First-principles data

With PBEsol, we obtain for a (100) slab of BeSe$_{4}$Zn$_{3}$ (space group I-42m) (13.8 Å thick layer) an EA of 4.99 eV.
Calculations on Ag2Cd2Ga2TeSe5 (space group P1) with r2SCAN (remark: doubtful) yield a hole effective mass (harmonic mean over directions) of 0.211 m0.
Calculations on Al$_{2}$OY$_{6}$ (space group Fm-3m) with PBEsol yield a mean atomic volume of 23.5 Å³ per atom.
When TeZn (F-43m) is measured, the electron affinity is 3.5 eV (300 K). Calculations on a (010) slab of TeZn (space group Pmmn) (19.8 Å thick layer) with PBEsol+D3(BJ) yield an EA of 3.81 eV.
Calculations on N substituting for O (5-fold site) in Na2AuCoO4 (space group Amm2) (1 in 16) with PBEsol (remark: not the ground state) yield a net spin magnetization integrated over the cell of 9 μB and a highest spin moment of any atom of 1.675 μB.
With PBEsol, we obtain for La$_{3}$O$_{6}$Sc (space group R3) an electron band mass of 0.79 m0.
With r2SCAN, we obtain for ordered Ba$_{0.5}$Ca$_{0.5}$FeO$_{3}$ (space group P4/mmm) a lattice constant a of 3.855 Å and a lattice parameter c of 7.668 Å.
Calculations on the (001) surface of Ru5Pt4 (space group I4/mmm) (7.6 Å film) with LDA yield a work function φ of 5.36 eV.
With r2SCAN, we obtain for a (100) slab of Ca$_{2}$SrZn$_{2}$ (space group Cmmm) (4.4 Å thick layer) a computed band gap of 0.00 eV.
With LDA, we obtain for Tl2O (space group R-3m) (remark: doubtful: the gap is so narrow that the bands may be inverted) an electron band mass of 0.11 m0.
Calculations on a (010) slab of double perovskite CoLa$_{2}$O$_{6}$Pt (11.6 Å thick layer) with PET-OMat-S (machine-learned potential) yield a surface energy per unit area of 1.13 J m⁻².
In experiments on MnO4W (wolframite, monoclinic P2/c), the ordered moment is 4.5 μB (for Mn, 9 K, neutron diffraction). Calculations on MnO$_{4}$W (space group Cmcm) with HSE06 (remark: not the ground state) yield a computed largest eigenvalue gap in the neighborhood of the Fermi level of 4.029 eV, a computed energy gap between occupied and unoccupied states of 4.029 eV and a highest spin moment of any atom of 4.406 μB.